1T-PdSe2 (P-3m1) | vdW-DF2 | volume: 23.6 Å³ per atom [lab value: PdSe2 (Pbca): volume = 21.20 Å³/atom (diffraction)]
Heusler MnCo2Si (Fm-3m) | SevenNet-0 (machine-learned potential) | volume: 11.2 Å³ per atom [lab value: volume = 11.09 Å³/atom (diffraction)]
LiHfPtGa (No. 216) | PBEsol (remark: doubtful: two programs disagree under PBEsol) | extinction coefficient at 589 nm: 0.633 | refractive index at 193 nm: 1.398 | extinction coefficient at 193 nm: 2.986
RhN2 (Pnnm), +1.6% uniaxial strain along [010] | PBEsol | density of states within about 0.2 eV of the Fermi level: 0.474 states/eV per atom | energy relative to the unstrained cell: 4.162 meV/atom | uniaxial stress, positive in tension: 9.636 GPa
B20 RuGe (No. 198) | r2SCAN | volume: 14.3 Å³ per atom
TiRu4Al3 (No. 123) | BEEF-vdW (remark: doubtful: it includes the strain energy of another functional's geometry) | energy relative to the I4/mmm order: 4.638 meV/atom
Mn2NiO8 (P-3), spins 120° spiral | LDA | net magnetic moment: 0.00 μB per atom
Cs2HfCl4Br2 (C2/m) | LDA (remark: doubtful: it includes the strain energy of another functional's geometry) | formation energy: -2.12 eV per atom
C6H12S2 (P-1) | PET-OMAD-S+D3(BJ) (machine-learned potential) | volume: 9.4 Å³ per atom
C4N5S3 (No. 2), pressurized to 3 GPa | LDA | density of states within about 0.4 eV of the Fermi level: 0.136 states/eV per atom
CdSnBi2 (No. 123) | PET-OMat-S (machine-learned potential) | lowest optical phonon at the zone centre (negative if imaginary): 34.05 cm⁻¹
t-HfO2 | HSE06+BSE | refractive index at 589 nm with excitons: 2.251 [lab value: HfO2 (phase not stated): refractive index = 1.95 (infrared)]